Computed values

Compound & Symmetry & System & Theory & Result & expt. \\
\hline
In4 S1 Se1 Te2 & R3m, No. 160 & - & HSE06+D3 & a-axis length 4.143 angstrom; c lattice constant 51.94 angstrom; calculated density 5.327 g/cm3; nearest-neighbor distance averaged over all atoms 2.711 angstrom; shortest center-to-vertex distance in the In coordination polyhedron 2.587 angstrom; largest In–ligand distance in the first coordination shell 2.802 angstrom & - \\
Ge3 S2 Te4 & P3m1, No. 156 & - & r²SCAN+rVV10 & a-axis length 3.667 angstrom; c lattice constant 19.61 angstrom; calculated density 5.761 g/cm3; nearest-neighbor distance averaged over all atoms 2.656 angstrom; shortest center-to-vertex distance in the Ge coordination polyhedron 2.490 angstrom; largest Ge–ligand distance in the first coordination shell 2.784 angstrom & - \\
Co8 Nb3 Pt1 & P3m1, No. 156 & at p = 12 GPa & r²SCAN & a-axis length 4.670 angstrom; c lattice constant 7.681 angstrom; calculated density 10.82 g/cm3; nearest-neighbor distance averaged over all atoms 2.441 angstrom; shortest center-to-vertex distance in the Pt coordination polyhedron 2.716 angstrom; largest Pt–ligand distance in the first coordination shell 2.835 angstrom & - \\
Cs2Rb2Ag2PAs & Pm & - & r²SCAN & a-axis length 6.529 angstrom; lattice constant b 6.279 angstrom; c lattice constant 6.965 angstrom; calculated density 4.608 g/cm3; nearest-neighbor distance averaged over all atoms 3.040 angstrom; β (conventional cell) 106.8 degrees & - \\
Cu4 Sc3 & I4/mmm, No. 139 & - & r²SCAN & a-axis length 3.292 angstrom; c lattice constant 21.02 angstrom; calculated density 5.673 g/cm3; nearest-neighbor distance averaged over all atoms 2.670 angstrom & - \\
Ni1 Ru3 & Pmm2, No. 25 & +1.5% equibiaxial strain in (001) & r²SCAN & a-axis length 2.735 angstrom; lattice constant b 4.243 angstrom; c lattice constant 4.526 angstrom; calculated density 11.44 g/cm3; nearest-neighbor distance averaged over all atoms 2.593 angstrom; shortest center-to-vertex distance in the Ni coordination polyhedron 2.588 angstrom & - \\
Ta3 W13 & Amm2, No. 38 & at p = 5 GPa & r²SCAN & a-axis length 6.348 angstrom; lattice constant b 8.984 angstrom; c lattice constant 8.991 angstrom; calculated density 18.99 g/cm3; nearest-neighbor distance averaged over all atoms 2.736 angstrom; shortest center-to-vertex distance in the Ta coordination polyhedron 2.746 angstrom & - \\
La1 Sn1 & Cmcm, No. 63 & - & r²SCAN & a-axis length 4.837 angstrom; lattice constant b 12.00 angstrom; c lattice constant 4.448 angstrom; calculated density 6.625 g/cm3; nearest-neighbor distance averaged over all atoms 3.186 angstrom; shortest center-to-vertex distance in the La coordination polyhedron 3.330 angstrom & a = 4.763, b = 11.911, c = 4.409 Å (single crystal, single-crystal X-ray diffraction, on the paper's own axes) \\